## actinium oxybromide (space group P4/nmm, no. 129)
hybrid DFT (HSE06) results
calculated E_gap: 5.37 eV

## YCuTe2 (space group Pnma, no. 62)
hybrid DFT (HSE06) results
calculated E_gap: 1.21 eV
experiment: YCuTe2 (low-temperature trigonal, P-3m1): band gap 0.6 eV (ceramic)

## cubic rubidium magnesium hydride
hybrid DFT (HSE06) results
calculated E_gap: 3.24 eV

## Zr5SiSb3 (space group P63/mcm, no. 193), non-spin-polarized
DFT (r2SCAN) results
calculated E_gap: 0.00 eV

## Na2Ce2RhAs3 (space group P63/mmc, no. 194)
hybrid DFT (HSE06) results
calculated E_gap: 0.76 eV

## Ca3NF3 (space group Pm-3m, no. 221)
hybrid DFT (HSE06) results
calculated E_gap: 3.40 eV

## delafossite YCuO2 (space group R-3m)
hybrid DFT (HSE06) results
calculated E_gap: 3.92 eV
experiment: YCuO2 (phase not stated): optical gap 3.5 eV

## BeGa2Se4 (space group P-42m, no. 111)
HSE06+D3 results
calculated E_gap: 2.39 eV